crystal & symmetry & case & observed & theory & remark & calculated E$_g$ [eV] \\
\hline
Ag2 K1 P1 S4 & I-42m, #121 & on the r2SCAN structure & band gap 2.92 eV (powder, optical absorption edge) & DD-r²SCANH with spin-orbit coupling & - & 2.83 \\
RbTiO(PO$_4$) (rubidium titanyl phosphate) & Pna2$_1$, #33 & - & optical gap 3.44 eV (along a, polarized transmission) & PBE0 & - & 5.69 \\
LiSrAl$_3$N$_4$ (strontium lithium nitridoaluminate) & P-1, #2 & on the r2SCAN structure & band gap 4.7 eV & evGW0 & - & 4.95 \\
YLF (YLF) & - & on the r2SCAN structure & optical gap 10.7 eV (single crystal, reflection spectra) & HSE06 with spin-orbit coupling & - & 10.33 \\
α-sodium metavanadate & C2/c, #15 & - & band gap 3.1 eV (powder, 295 K, diffuse reflectance) & SCAN & - & 3.61 \\
Ni$_3$TeO$_6$ (nickel orthotellurate) & R3, #146 & on the r2SCAN+U structure & optical gap 2.6 eV (roughly, the onset of strong interband transitions, at 4.2 and 300 K, from optical transmittance, on a single crystal) & B3LYP & - & 3.54 \\
Na$_2$Ti$_6$O$_{13}$ (sodium hexatitanate) & C2/m, #12 & - & band gap 3.5 eV (powder) & HSE06+D3 & - & 4.77 \\
I1 S1 Sc1 & Pmmn, #59 & on the r2SCAN+rVV10 structure & - & G0W0@r²SCAN & - & 3.37 \\
alpha-Fe2O3 & R-3c & - & band gap 2.2 eV (hematite) & optB86b-vdW & - & 0.48 \\
MgTa2O6 & P42/mnm & - & optical gap 4.28 eV (at an unstated temperature, from the absorption edge in transmission, on a single crystal) & r²SCANh & - & 4.26 \\
Br9 Rb3 Sb2 & P-3m1, #164 & on the r2SCAN+rVV10 structure & optical gap 2.48 eV & PBEsol with ACBN0's U's & - & 2.42 \\
Cs1 Ho1 Te3 Zn1 & Cmcm, #63 & - & band gap 2.12 eV (approximate value) & r²SCANh & 4f levels left out & 2.28 \\
CdI2-type germanium diiodide & P-3m1, #164 & - & band gap 2.59 eV (optical measurement) & HSE06 & - & 2.66 \\
CsCl-type cesium iodide & Pm-3m, #221 & - & band gap 6.2 eV & MS2 & - & 4.57 \\
2H-tungsten diselenide & P6$_3$/mmc, #194 & on the r2SCAN+rVV10 structure & band gap 1.2 eV (indirect) & G0W0@r²SCAN & - & 1.47 \\
cesium silver antimony chloride double perovskite & Fm-3m, #225 & on the r2SCAN+rVV10 structure & - & HSE06 & - & 2.15 \\